Crystal; Space group; System; Method; Remark; Result; experiment
rhombohedral ordered AlP0.75Sb0.25; R3m; substitutional Fe on the Al site (site 4 of 4), sublattice concentration 1/16; MACE-MPA-0 (machine-learned potential); -; ΔE_sub 1.9 eV; -
rhombohedral LaYCo2O6; R32; -; LDA; doubtful: the cell and its end members may not have kept one structure; ΔH_mix relative to LaCoO3 (R-3c) and YCoO3 (R-3c) 16.34 meV/atom; -
YAlO3; R-3c; N substituting for O, 16.7% N; PBEsol; -; "total spin moment per cell 1 μ_B; largest local magnetic moment (spin contribution) 0.682 μ_B"; -
tetragonal Ba2SrTi3O9; P4mm; neutral O vacancy defect (site 3 of 6), 30-atom simulation cell, with respect to the elemental phases; PBE; doubtful: it includes the strain energy of another functional's geometry; formation energy 5.4 eV; -
rhombohedral Ga5AlAs6; R3; neutral Al-on-As antisite (site 3 of 4), 48 atoms per supercell; r2SCAN; doubtful: the moment doesn't fit the electron count, so bands are partly filled on this k-mesh; "total spin moment per cell 1.499 μ_B; largest local magnetic moment (spin contribution) 0.130 μ_B"; -
CdI2-type HfS2; -; 2D form, N = 2 layers; LDA; -; electron affinity χ 5.5 eV; -
Rb2Sn2O3; R-3m; -; r2SCAN; -; atomic volume 23 Å³/atom; volume = 23.07 Å³/atom (diffraction)
tetragonal Fe2CoZn; P4/mmm; substitutional Cr on the Fe site, 25% Cr doping; r2SCAN; -; "electronic density of states near the Fermi level (within about 0.4 eV) 0.706 states/eV per atom; degree of spin polarisation around EF -24.91 %; total spin moment per cell 14.48 μ_B; largest local magnetic moment (spin contribution) 2.910 μ_B"; -
orthorhombic MoWSeTe3; Pmm2; -; LDA+SOC; -; harmonic average of the effective mass of holes over crystal directions 0.661 mₑ; -
trigonal ordered In0.5Ga0.5Se; P-3m1; 2D form, N = 2 layers; LDA; -; computed electronic band gap 0.9 eV; -
monoclinic Hf4AgZnAl6; C2/m; -; PBE; doubtful: it includes the strain energy of another functional's geometry; ΔEf -0.4 eV atom⁻¹; -
orthorhombic TiVO4; Cmmm; (010)-oriented surface, d_slab = 9.8 Å; AM05; doubtful: it includes the strain energy of another functional's geometry; surface formation energy 0.5 J m⁻²; -